- h-ZrRuP (P-62m): r2SCAN+rVV10 total magnetic moment per atom 0.00 μB/atom
- orthorhombic trisodium phosphate (Pmn2$_1$), compare: structure: DFT-PBEsol volume calculated with the PBEsol functional 13.69 Å³ per atom, PBEsol formation enthalpy ΔH$_f$ at 0 K -2.215 eV atom⁻¹; vs lab value: Na3PO4 (tetragonal, P-421c): formation enthalpy -1917 kJ/mol (298 K)
- tetragonal NaBr$_2$Cl (P4/mmm): r2SCAN+rVV10 volume per atom 31.4 Å³ per atom
- rhombohedral Ho$_3$Mg$_2$P$_4$ (holmium magnesium phosphide) (R$\bar{3}$m): DFT-r2SCAN formation energy per atom -1.47 eV atom⁻¹
- monoclinic K$_2$HfS$_2$F$_2$ (C2/c): DFT-HSE06 calculated smallest direct gap 3.83 eV
- rhombohedral sodium zirconium phosphate (R$\bar{3}$c): r2SCAN+rVV10 total magnetic moment per atom 0.00 μB/atom
- tetragonal YNi$_2$SiP (I4mm): phonons alone in PBEsol, at 300 K 300 K mean free path of conduction electrons 11.0 nm
- tetragonal dimanganese arsenide (P4/nmm): r2SCAN+rVV10 (remark: the magnetic order is undecided) total magnetic moment per atom 0.33 μB/atom
- monoclinic LiBiO$_2$ (lithium bismuth oxide) (P2/c): DFT-HSE06 calculated energy band gap 3.39 eV
- Li2Tl2SiS4 (C222): DFT-r2SCAN calculated energy band gap 2.41 eV
- Hf2AlC MAX phase (P63/mmc): DFT-r2SCAN resistivity ρ at 300 K 15.7 uOhm cm
- LiAlS2 (R-3m): DFT-r2SCAN ρ$_{calc}$ 2.56 g/cc, energy above the lowest-energy combination of other phases 71 meV/atom, cohesion energy 4.17 eV atom⁻¹
- rhombohedral sodium tin trichloride (R3c): DFT-PBEsol formation energy per atom -1.37 eV atom⁻¹
- alpha-cesium perrhenate (I4$_1$/amd): r2SCAN+rVV10 ρ$_{calc}$ 5.16 g/cc, energy above the lowest-energy combination of other phases 16 meV/atom, cohesion energy 5.41 eV atom⁻¹; vs lab value: CsReO4 (orthorhombic H0_4, Pnma): density 4.99 g/cm³
- CaGaGe (P-6m2): DFT-r2SCAN ρ$_{calc}$ 4.55 g/cc, energy above the lowest-energy combination of other phases 47 meV/atom, cohesion energy 3.51 eV atom⁻¹, N(E$_F$) 0.30 per eV per atom
- tetragonal RbHgF$_3$ (rubidium mercury fluoride) (I4/mcm): DFT-r2SCAN formation energy per atom -2.17 eV atom⁻¹
- hexagonal LiNi$_6$Si$_4$ (lithium nickel silicide) (P$\bar{6}$m2): phonons alone in r2SCAN, at 300 K electron mean free path λ at 300 K (r2SCAN) 9.0 nm
- YPt2 (Fd-3m): DFT-r2SCAN formation energy per atom -1.18 eV atom⁻¹
- trigonal ZnGe$_2$S$_3$ (P3m1): r2SCAN+rVV10 total magnetic moment per atom 0.00 μB/atom
- cadmium tin phosphide chalcopyrite: DFT-r2SCAN total magnetic moment per atom 0.00 μB/atom
- cation-ordered wurtzite Zn$_3$WN$_4$: DFT-HSE06 calculated smallest direct gap 4.08 eV, calculated band gap with SOC 3.85 eV; vs lab value: band gap 4.0 eV (powder, diffuse reflectance)
- Ca3SbN (Pm-3m), start: r²SCAN: GW (G0W0 from r2SCAN) calculated energy band gap 1.49 eV
- AgLuTe2 (P-421m): DFT-r2SCAN calculated energy band gap 1.08 eV
- RbTiO2(OH) (Ama2): r2SCAN, static, by perturbation theory powder d$_{eff}$ in the static limit 1.51 pm/V, static SHG coefficient d for parallel polarizations in the optimal direction 3.18 pm/V
- tetragonal Ba$_4$Hf$_3$PoO$_{12}$ (P4/mbm): DFT-HSE06 ρ$_{calc}$ 8.19 g/cc, energy above the lowest-energy combination of other phases 17 meV/atom
- Pd2In3 (P-3m1): DFT-PBEsol formation energy per atom -0.50 eV atom⁻¹; vs lab value: formation enthalpy -276.1 kJ/mol, or -0.5724 eV/atom (powder, 320 K, tin solution calorimetry)
- TiP-type HfAs: DFT-r2SCAN volume per atom 19.8 Å³ per atom
- trigonal CaAs$_2$O$_6$ (P$\bar{3}$1m): r2SCAN+rVV10 total magnetic moment per atom 0.00 μB/atom
- TiOF2 (I4cm): DFT-HSE06 calculated energy band gap 4.96 eV; vs lab value: TiOF2 (cubic, Pm-3m): band gap 2.97 eV (powder, UV-Vis diffuse reflectance)
- tetragonal lithium zinc phosphide (P4/nmm): DFT-r2SCAN total magnetic moment per atom 0.00 μB/atom
- Ba2SrSbN (Cmcm): r2SCAN+rVV10 total magnetic moment per atom 0.00 μB/atom
- hexagonal intermetallic MgAuGa (P$\bar{6}$2m): r2SCAN, for the best-conducting or the mean polarisation lowest plasmon excitation energy (polarization-averaged or polarized along the best-conducting direction) 11.12 eV